Formula	Space group	System	measured	Theory	Remark	Calculated band gap [eV]
Ca$_3$Hg$_2$	-	(100) slab, about 8 Å thick	-	PBE+D4	-	0.00
monoclinic HfO$_2$	-	(010) facet, 10.4 Å film	bulk HfO2 (monoclinic, P21/c): band gap 5.7 eV	HSE06	doubtful: the cell's symmetry or starting geometry may have kept it from a lower structure	2.97
BaSr3Al2Nb2O12	I4mm	-	-	HSE06@PBE	-	2.51
ZrSnSe$_4$	Imma	(110) facet, 5.4 Å film	-	RPBE	-	0.68
PbBr$_2$	-	isolated sheet	-	HSE06	-	3.67
silver subfluoride (Ag$_2$F)	-	(11$\bar{2}$0) facet, 4.4 Å film	bulk Ag2F (P-3m1): band gap 0 eV (a metal, no gap)	PBE	-	0.00
Zr4CN3	C2/m	-	-	PBEsol	-	0.00
CsRb$_3$Li$_2$In$_2$Cl$_{12}$	R3m	-	-	r²SCAN	-	4.00
Li2TaNbO6	R-3	(11-20) surface, 5.2 Å film	-	HSE06@PBE	doubtful: the cells may differ in a second way, such as a distortion that only some of them made, so their differences needn't come from the stated change	5.57
Al$_4$As$_3$F$_3$	Cm	-	-	HSE06@PBE	-	2.73
Cs$_2$GeCl$_6$	Fm$\bar{3}$m	-	-	LDA	-	1.82
Sb$_2$S$_3$	R$\bar{3}$m	isolated sheet, 2 layers	bulk Sb2S3 (Pnma): band gap 1.7 eV (0 K)	HSEsol	-	0.80